DFT results

| compound | space group | method | volume [Å³ per atom] | experimental value |
|---|---|---|---|---|
| AlS | R3m, No. 160 | rev-vdW-DF2 | 21.8 | - |
| brannerite-type ZnV2O6 | C2/m, No. 12 | r2SCAN | 11.1 | ZnV2O6 (C2): volume = 11.07 Å³/atom (diffraction) |